With SevenNet-0 (machine-learned potential), we obtain for orthorhombic VNi₅ [Cmmm] an incompressibility of 194 GPa.
With HSE12s, we obtain for Ba6SiGeO2 [I-42m] (+1.5% uniaxial strain along [110]) a calculated minimum direct band gap of 0.244 eV.
With GGA-PBEsol, we obtain for Ag2FeCuSb2O8 [P-4] an elastic tensor component C44 of 7.36 GPa, a max. atomic spin moment m_s of 3.457 Bohr magnetons, a Poisson's ratio from the Hill-averaged bulk and shear moduli of 0.407, a v_L (polycrystal) of 3.332 km/s, an aggregate shear-wave velocity V_S of 1.318 km/s and a Θ_D (elastic) of 182.4 K.
With GGA-PBEsol, we obtain for hexagonal InAlS₃ [P6₃/mmc] an elastic tensor component C13 of 48.22 GPa, an elastic tensor component C33 of 161.8 GPa, an elastic tensor component C44 of 43.01 GPa, a Poisson's ratio from the Hill-averaged bulk and shear moduli of 0.330, a v_L (polycrystal) of 5.764 km/s and an aggregate shear-wave velocity V_S of 2.901 km/s.
With r2SCAN+SOC, we obtain for rock-salt ZrN [Fm-3m] an atomic volume of 12.1 Å³ per atom. Measurements on it find a volume of 11.99 Å³/atom (diffraction).
Calculations on tetragonal GdNi₂P₂ [I4/mmm] (-1.6% uniaxial strain along [100]) with GGA-PBEsol yield an atomic volume of 13.7 Å³ per atom.
Calculations on trigonal Ba₃ScTi₂O₉ [P-3m1] with r²SCAN yield a theoretical density of 5.754 g/cm3, a mean nearest-neighbour distance of 2.153 Å, an a of 5.743 Å, a length of lattice vector c of 7.038 Å and a ⟨d⟩ from the Ti site to its 6 NNs of 1.989 Å.
Calculations on Cd6STe5 [P3m1] with GGA-PBEsol yield a ΔH_f of -0.39 eV/atom.
With HSE, we obtain for hexagonal tungsten telluride [P6₃mc] a calculated E_gap of 0.00 eV. Measurements on WTe2 (1T' monolayer, Pmn21) find a band gap of 0.06 eV (monolayer, film, ARPES).
With TM, we obtain for monoclinic Ag₆Ge₂O₇ [P2₁] (remark: doubtful: the gap is so narrow that the bands may be crossed or inverted) a calculated E_gap of 0.02 eV.
With TM, we obtain for triclinic C₈H₂₄Cl₂CuN₄O₈ [P-1] a net magnetization of 0.02 μB per atom.
Calculations on cubic TaRuFeIn [F-43m] (on the lattice of TaRuFeAl) with MACE-MPA-0 (machine-learned potential) yield a v_L (polycrystal) of 6.355 km/s, an aggregate shear-wave velocity V_S of 3.220 km/s and a Θ_D (elastic) of 446.1 K.